First-principles data

Crystal	Symmetry	Method	Remark	Result	observed
Na<sub>2</sub>CuFeO<sub>4</sub>	P2/m	hybrid DFT (HSE06)	the magnetic order is undecided	largest atomic moment 3.78 μB; magnetisation 0.56 T; lead of parallel spins over the best other order 80 meV per magnetic atom	-
FeTiSbO<sub>6</sub>	P4<sub>2</sub>nm	r2SCAN+U+rVV10	-	largest atomic moment 4.03 μB; magnetisation 0.00 T; lead of parallel spins over the best other order -10 meV per magnetic atom	-
BaV<sub>10</sub>O<sub>17</sub>	C2/c	r2SCAN+U	the magnetic order is undecided	largest atomic moment 1.48 μB; magnetisation 0.38 T; lead of parallel spins over the best other order -19 meV per magnetic atom	-
Ti3V2Ge3	P63/mcm	DFT (r2SCAN)	-	largest atomic moment 1.10 μB; magnetisation 0.00 T; size of the spin polarisation at Fermi level 0.00 %; lead of parallel spins over the best other order -51 meV per magnetic atom	-
Ta<sub>2</sub>VO<sub>6</sub>	P4<sub>2</sub>/mnm	DFT (r2SCAN)	-	largest atomic moment 2.06 μB; magnetisation 0.00 T; lead of parallel spins over the best other order -16 meV per magnetic atom	-
Mn<sub>2</sub>Ga<sub>5</sub>	P4/mbm	DFT (r2SCAN)	the magnetic order is undecided	largest atomic moment 2.87 μB; magnetisation 0.58 T; size of the spin polarisation at Fermi level 27 %; lead of parallel spins over the best other order 1 meV per magnetic atom	ordered moment = 1.777 μB (for Mn, neutron diffraction), saturation moment per atom = 0.3871 μB (magnetisation measurement)
Fe<sub>5</sub>Al<sub>3</sub>	Im-3m	DFT (r2SCAN)	-	largest atomic moment 2.77 μB; magnetisation 1.41 T; size of the spin polarisation at Fermi level 50 %; lead of parallel spins over the best other order 23 meV per magnetic atom	-
Gd<sub>3</sub>AuO<sub>6</sub>	P-1	DFT (r2SCAN)	-	largest atomic moment 6.86 μB; magnetisation 0.00 T; lead of parallel spins over the best other order -4 meV per magnetic atom	-
Cu<sub>2</sub>MoO<sub>5</sub>	C2/m	r2SCANh	-	largest atomic moment 0.71 μB; magnetisation 0.00 T; lead of parallel spins over the best other order -4 meV per magnetic atom	-
Sr2Ru3O10	C2	DFT (r2SCAN)	-	largest atomic moment 1.45 μB; magnetisation 0.00 T; lead of parallel spins over the best other order -107 meV per magnetic atom	-
Tm<sub>3</sub>Pt	Pnma	DFT (r2SCAN)	4f moments left out; the magnetic order is undecided	largest atomic moment 0.04 μB; magnetisation 0.04 T; size of the spin polarisation at Fermi level 16 %; lead of parallel spins over the best other order 3 meV per magnetic atom	-
TiP<sub>3</sub>O<sub>9</sub>	Cc	DFT (r2SCAN)	the magnetic order is undecided	largest atomic moment 0.73 μB; magnetisation 0.07 T; lead of parallel spins over the best other order 0.0 meV per magnetic atom	-
La<sub>4</sub>ON<sub>2</sub>	R-3m	DFT (r2SCAN)	the magnetic order is undecided	largest atomic moment 0.10 μB; magnetisation 0.07 T; size of the spin polarisation at Fermi level 26 %	-
Nd6IrO12	R-3	DFT (r2SCAN)	4f moments left out	largest atomic moment 1.23 μB; magnetisation 0.00 T	-
HfFe6Ge6-type GdMn<sub>6</sub>Ge<sub>6</sub>	-	DFT (r2SCAN)	-	largest atomic moment 7.23 μB; magnetisation 0.36 T; size of the spin polarisation at Fermi level 26 %; lead of parallel spins over the best other order -48 meV per magnetic atom	-
monoclinic FeGe	-	DFT (r2SCAN)	-	largest atomic moment 2.55 μB; magnetisation 0.93 T; size of the spin polarisation at Fermi level 23 %; lead of parallel spins over the best other order 29 meV per magnetic atom	ordered moment = 0.98 μB (monoclinic (CoGe type), for Fe, 20 K, 2a site, average over incommensurate modulation); FeGe (cubic B20, P213): saturation moment per atom = 0.5 μB
Ra<sub>4</sub>Ir<sub>2</sub>O<sub>9</sub>	P-3m1	DFT (r2SCAN)	the magnetic order is undecided	largest atomic moment 0.80 μB; magnetisation 0.19 T; lead of parallel spins over the best other order 1 meV per magnetic atom	-
CuMnInSe3	Cm	r2SCAN+rVV10	-	largest atomic moment 4.21 μB; magnetisation 0.00 T; lead of parallel spins over the best other order -43 meV per magnetic atom	-
FeNiAs<sub>4</sub>	P2/m	DFT (r2SCAN)	-	largest atomic moment 0.98 μB; magnetisation 0.00 T; size of the spin polarisation at Fermi level 0.00 %; lead of parallel spins over the best other order -6 meV per magnetic atom	-
LiEuSn	P-6m2	DFT (r2SCAN)	the magnetic order is undecided	largest atomic moment 6.85 μB; magnetisation 0.00 T; size of the spin polarisation at Fermi level 0.00 %; lead of parallel spins over the best other order -12 meV per magnetic atom	-
MgCu4Sn-type YMgNi<sub>4</sub>	-	DFT (r2SCAN)	-	largest atomic moment 0.20 μB; magnetisation 0.09 T; size of the spin polarisation at Fermi level 39 %; lead of parallel spins over the best other order 5 meV per magnetic atom	-
MgFe<sub>2</sub>PdO<sub>6</sub>	R3	hybrid DFT (HSE06)	-	largest atomic moment 3.96 μB; lead of parallel spins over the best other order -16 meV per magnetic atom	-
ZnCr<sub>5</sub>Se<sub>8</sub>	F-43m	DFT (r2SCAN)	-	largest atomic moment 3.42 μB; magnetisation 0.63 T; size of the spin polarisation at Fermi level 100 %; lead of parallel spins over the best other order 19 meV per magnetic atom	-
α-Ni<sub>2</sub>P<sub>2</sub>O<sub>7</sub>	P2<sub>1</sub>/c	r2SCAN+U	the magnetic order is undecided	largest atomic moment 1.74 μB; magnetisation 0.10 T; lead of parallel spins over the best other order -1 meV per magnetic atom	-